Simulation summary

When neutral V$_{\mathrm{O}}$ in triclinic Li$_{2}$CoTi$_{4}$O$_{4}$(AsO$_{4}$)$_{4}$ (space group P1, No. 1) (O-rich) is calculated with r²SCAN+U, the formation energy is 2.31 eV. We ran r²SCANh on triclinic Zn$_{8}$Ti$_{7}$SnN$_{16}$ (space group P1, No. 1) and found that its computed band gap is 3.58 eV. When monoclinic WTeSe (space group C2/m, No. 12) is calculated with HSE, the computed band gap is 0.00 eV. We ran r²SCAN on trigonal CaMg$_{2}$Bi$_{2}$ (space group P$\bar{3}$m1, No. 164) and found that its volume is 30.0 Å³/atom. In the lab, it shows a volume of 29.57 Å³/atom (173 K, diffraction). When the (10$\bar{1}$0) surface plane of hexagonal Zr$_{3}$Ti$_{2}$Ga$_{3}$ (space group P6$_{3}$/mcm, No. 193) is calculated with r²SCAN, the surface energy is 1.92 J/m2. When the (001) surface plane of orthorhombic YSI (space group Pmmn, No. 59) is calculated with r²SCAN+rVV10, the ionization potential is 6.89 eV. When the (103) surface plane of chalcopyrite CdSiAs$_{2}$ (space group I$\bar{4}$2d, No. 122) is calculated with r²SCAN+rVV10, the surface energy is 0.89 J/m2. We ran r²SCAN+rVV10 on chalcopyrite MgSiP$_{2}$ (face: (2 1 1)) and found that its share of the equilibrium shape on {211} is 0.0 %. We ran r²SCAN on the (101) surface plane of monoclinic Hf$_{3}$Zr$_{2}$N$_{4}$ (space group C2/m, No. 12) and found that its surface energy is 1.62 J/m2. We ran r²SCANh on tetragonal Sr$_{16}$LuRh$_{7}$Ta$_{8}$O$_{48}$ (space group I4/m, No. 87) and found that its magnetic moment is 0.00 μB/atom. We ran r²SCAN+rVV10 on the (210) surface plane of cubic CePdBi (space group F$\bar{4}$3m, No. 216) and found that its surface energy is 1.20 J/m2. We ran r²SCAN+rVV10 on the (111) surface plane of monoclinic Ag$_{8}$Cd$_{3}$AuGe$_{4}$Te$_{12}$Se$_{4}$ (space group Cm, No. 8) and found that its surface energy is 0.43 J/m2. We ran r²SCAN+rVV10 on tetragonal Bi$_{2}$OS$_{2}$ (space group P4/nmm, No. 129) and found that its density is 7.63 g/cm³, its energy above competing phases is -5 meV/atom and its cohesive energy is 3.61 eV/atom. We ran r²SCAN on SrAg11 (space group I41/amd) and found that its bulk modulus is 82 GPa. We ran r²SCAN on Sc5ZrN4 (space group C2/m) and found that its mean surface energy of the equilibrium shape is 1.287 J/m², its flatness of the equilibrium shape is 1.16, its elongation of the equilibrium shape is 1, its sphericity of the equilibrium shape is 0.81 and its formation energy of a 5 nm particle is -1.529 eV per atom. When cubic NaBa$_{2}$ReO$_{6}$ (space group Fm$\bar{3}$m, No. 225) is calculated with r²SCAN+rVV10, the density is 6.84 g/cm³, the energy above competing phases is -108 meV/atom and the cohesive energy is 5.64 eV/atom.